EuIr3P (space group I4mm) by r²SCAN -> volume 16.9 Å³/atom
Cs2PbZnF6 (space group P-3m1, #164) by PBE0 -> volume 23.2 Å³/atom
cesium hexafluorohafnate (space group Fm-3m, #225) by HSEsol -> volume 21.6 Å³/atom [measured: Cs2HfF6 (P-3m1): volume = 19.65 Å³/atom (diffraction)]
NaGdCl4 (space group P-1, #2) by r2SCAN+rVV10 -> volume 24.8 Å³/atom
Mn3SiN4 (space group I-42m, #121) by r²SCAN -> volume 10.8 Å³/atom
CaCd(SeO3)2 (space group P2_1/c, #14) by r²SCAN -> volume 14.0 Å³/atom
Ba5Mo2Tc2O15 (space group P6_3mc, #186) by r2SCAN+U -> volume 13.9 Å³/atom
Na3PtAu2 (space group Cmcm, #63) by r²SCAN -> volume 20.4 Å³/atom
Ca2ScFe2Si3 (space group Cmcm, #63) by r²SCAN -> volume 18.9 Å³/atom
NbSCl3 (space group P-1, #2) by r2SCAN+rVV10 -> volume 25.3 Å³/atom
BaBeSi2O6 (space group Cc, #9) by r²SCAN -> volume 17.8 Å³/atom
Al3Cr2O5(OH)5 (space group Cm) by PBE -> volume 8.4 Å³/atom
W2MoO6 (space group P4_2/mnm, #136) by r2SCAN+U -> volume 11.7 Å³/atom
ScIrGe (space group Pnma, #62) by PBE -> volume 16.9 Å³/atom
LuUO4 (space group I4_1/amd, #141) by r²SCAN -> volume 12.3 Å³/atom
Rb3PdH5 (space group P4/mbm) by r²SCAN -> volume 20.0 Å³/atom [measured: volume = 20.24 Å³/atom (diffraction)]
SrEu2Cl6 (space group I4/mmm) by r²SCAN -> volume 28.1 Å³/atom
lithium hexafluoroarsenate (space group R-3, #148) by r²SCAN -> volume 11.5 Å³/atom
Ho5Tl3 (space group P63/mcm) by PBE -> volume 28.9 Å³/atom
Mg3As2Cl12 (space group P3, #143) by r2SCAN+rVV10 -> volume 25.8 Å³/atom
KLu2AuO4 (space group P-3m1, #164) by r2SCAN+rVV10 -> volume 15.2 Å³/atom
CsNaCdO2 (space group Pnma) by r²SCAN -> volume 18.4 Å³/atom
B3O3S (space group P-1, #2) by r2SCAN+rVV10 -> volume 11.8 Å³/atom
ThCo4Ni (space group P-6m2) by r²SCAN -> volume 14.0 Å³/atom